Crystal  Space group  Case  Method  Remark  Result  measured
YAlC  Cmcm  -  PET-OMat-S (machine-learned potential)  -  frequency of the lowest Γ-point optical mode (negative values denote imaginary frequencies) 146.5 cm⁻¹  -
FeRh3Al2  P4/mmm  under uniaxial strain of +3% in the [100] direction  PBEsol+DMFT  -  largest screened d-shell local moment in the paramagnetic phase 2.967 μ_B; largest instantaneous d-shell magnetic moment 3.094 μ_B  -
AuAlI4  I-4  -  HSE  -  atomic volume 42.1 A^3/atom  -
TiCu  Pmma  -  HSE  doubtful  atomic volume 14.5 A^3/atom  TiCu (P4/mmm): volume = 14.08 Å³/atom (diffraction)
V3PdN  Pm-3m  -  GGA-PBEsol  -  ΔH_f -0.72 eV per atom  -
V4GaGe  P4/mmm  (001) plane strained biaxially by -1%  GGA-PBEsol  -  density of electronic states g(E) within roughly 0.2 eV on either side of the Fermi level 0.744 states/eV per atom; ΔE vs. the undeformed cell 2.775 meV atom⁻¹; mean in-plane stress σ_∥ (positive = tensile) -3.502 GPa  -
RbLiCdO2  C2/m  (001) plane strained biaxially by +1%  MACE-MPA-0 (machine-learned potential)  -  ΔE vs. the undeformed cell 0.967 meV atom⁻¹; mean in-plane stress σ_∥ (positive = tensile) 0.892 GPa  -
HfFe5  F-43m  under uniaxial strain of +3.6% in the [110] direction  PBEsol+DMFT  -  calculated VBM–CBM gap 0.00 eV  -
ScSbGa2O6  Pcc2  -  WC  doubtful: it includes the strain energy of another functional's geometry  mixing enthalpy with respect to Pcca ScGaO3 and Pcca SbGaO3 14.49 meV atom⁻¹  -
AsCl2Br  P1  pressure: 8 GPa  HLE17  -  calculated VBM–CBM gap 1.99 eV  -
AgAuInAlS2Se2  C2  -  HSE  -  calculated VBM–CBM gap 1.64 eV  -
Ti3Zn  I4/mmm  -  GGA-PBEsol  -  density of electronic states g(E) within roughly 0.2 eV on either side of the Fermi level 0.940 states/eV per atom; average v_F 2.109 10⁵ m/s; direction-averaged Drude plasma frequency 2.710 eV; in-plane Drude plasma frequency 2.775 eV; Drude plasma energy ħω_p along the c axis 2.574 eV; orientation-averaged ρλ product 17.32 10⁻¹⁶ Ω m²  -